We ran r2SCAN on MgHf2Pd9 (P4/mmm) and found that its resistivity times mean free path along worst axis is 32.5 ×10⁻¹⁶ Ω m².
When Yb2HfH8 (Imm2) is calculated with HSE06, the calculated band gap is 1.08 eV.
We ran r2SCAN+rVV10 on C12H9CoO4 (C2/c) and found that its formation energy is -0.28 eV per atom.
Measurements on SrZnF4 (I41/a) find a volume of 14.42 Å³/atom (diffraction). We ran r2SCAN on SrZnF4 (P21/c) and found that its volume is 13.8 Å³ per atom.